{"formula": "Ti4ZnAl11", "sg": "P4mm", "xc": "optB88-vdW", "density of states within about 0.4 eV of the Fermi energy [states/eV per atom]": 0.376}
{"formula": "AlGa4N3P2", "sg": "C2", "case": "(100)-oriented surface, 15.4 Å thick layer", "xc": "HSE06", "calculated minimum direct band gap [eV]": 1.272}
{"formula": "Co3Fe", "sg": "I4/mmm", "case": "(100)-oriented surface, 5.2 Å thick layer", "xc": "HSE06", "electron work function [eV]": 4.2}
{"formula": "Au2AgAlTe4", "sg": "I-42m", "case": "neutral Au-on-Te antisite, 32-atom cell", "xc": "r2SCAN+D4+SOC", "density of states within about 0.4 eV of the Fermi energy [states/eV per atom]": 0.505}
{"formula": "Pt3Se4Te2", "sg": "R3", "case": "tellurium-site bromine (Br_Te) (site 2 of 2), 1/8 substitution", "xc": "TM", "remark": "doubtful: it includes the strain energy of another functional's geometry", "substitutional energy [eV]": 0.6}
{"formula": "BiSc4Te2Se", "sg": "P2/m", "case": "neutral tellurium vacancy defect (Vac_Te) (site 1 of 2), 32-atom supercell", "xc": "HSE06", "density of states within about 0.4 eV of the Fermi energy [states/eV per atom]": 0.455}
{"formula": "VTi2WO8", "sg": "Cmmm", "case": "(100)-oriented surface, 9.8 Å thick layer", "xc": "optPBE-vdW", "remark": "not the ground state; doubtful: it includes the strain energy of another functional's geometry", "surface energy σ [J m-2]": 1.1}
{"formula": "tetragonal YSi2", "case": "silicon-site arsenic (As_Si), 1/20 substitution", "xc": "r2SCAN+SOC", "density of states within about 0.4 eV of the Fermi energy [states/eV per atom]": 0.408}
{"formula": "Nb2Ta", "case": "slab model of the (001) surface, ca. 10 Å thick, outermost niobium exchanged for vanadium", "xc": "HSE12", "density of states within about 0.2 eV of the Fermi energy [states/eV per atom]": 0.686}
{"formula": "CuY2S2Te2O14", "sg": "P-1", "xc": "r2SCAN", "average volume per atom [Å^3/atom]": 13, "experiment": "volume 13.27 Å³/atom (298 K, diffraction)"}
{"formula": "In7P3As4", "sg": "R3", "case": "phosphorus-site silicon (Si_P), 1/6 substitution", "xc": "r2SCAN+rVV10", "remark": "doubtful", "total magnetization of the cell [μ_B]": 0.000, "largest local magnetic moment (spin contribution) [μ_B]": 0.000}
{"formula": "Zn5Hg3S5Se3", "sg": "P3m1", "case": "selenium-site bromine (Br_Se) (next to 4 Hg), 1/9 substitution", "xc": "PET-OMat-S (machine-learned potential)", "substitutional energy [eV]": -0.3}
{"formula": "GaNiFeMn", "sg": "F-43m", "case": "(110)-oriented surface, 8.0 Å thick layer", "xc": "HISS", "remark": "doubtful: it includes the strain energy of another functional's geometry", "surface energy σ [J m-2]": 0.4}
{"formula": "AtBr2Cl", "sg": "Cmc21", "xc": "r2SCAN+D3(BJ)", "remark": "doubtful: it relaxed to a cell whose proportions differ from the given one's by over 8%", "harmonic mean of the directional hole effective masses [m_e]": 1.438, "Voigt–Reuss–Hill shear modulus [GPa]": 5.18, "E_Hill [GPa]": 13.74, "highest Γ-point phonon frequency of the simulation cell [cm⁻¹]": 286.4, "Voigt-Reuss-Hill Poisson ratio ν_VRH": 0.327}
{"formula": "MnMg2BaSe4", "sg": "Cmcm", "case": "neutral magnesium vacancy defect (Vac_Mg), 32-atom supercell", "xc": "HSE06", "remark": "doubtful: the moment doesn't fit the electron count, so bands are partly filled on this k-mesh", "calculated largest E_g near the Fermi energy [eV]": 2.012, "calculated energy gap between occupied and unoccupied states [eV]": 0.000, "total magnetization of the cell [μ_B]": 0.750, "largest local magnetic moment (spin contribution) [μ_B]": 4.364}
{"formula": "LaLi3As2", "case": "slab model of the (10-10) surface, slab thickness of about 11 Å", "xc": "HSEsol", "calculated band gap [eV]": 0.7}